Calculated properties

MoP in P-6m2, no. 187, (11-20) surface plane, 8.0 Å thick film / vdW-DF-C09 (remark: doubtful: it includes the strain energy of another functional's geometry) / surface energy σ 3.0 J/m²
TiW3Al2C2 in P3m1, no. 156 / PBE / average DOS within approximately ±0.4 eV of the Fermi level 0.446 states/eV per atom
Ag8S3O in F-43m, no. 216 / SevenNet-l3i5 (machine-learned potential) / mean atomic volume 25 Å^3/atom
Ti5Si3C in P63/mcm, no. 193, C_Si^×, 36-atom supercell / PBE / average DOS within approximately ±0.4 eV of the Fermi level 0.554 states/eV per atom
Os4Cd3Si3 in C2/m / PET-MAD-S 1.6 (machine-learned potential) / mean atomic volume 15 Å^3/atom
TeI, Se_I (2-fold site) in a sheet, 1 out of 16 / PBEsol+D3 / WF 5.4 eV
Sn2RhVTe6, sheet / PBE / formation enthalpy -0.2 eV per atom
thiospinel CuCr4FeS8 / PBEsol (remark: not the ground state) / unit cell dimension a 9.715 angstrom; vs measured: a = 9.907 Å (diffraction)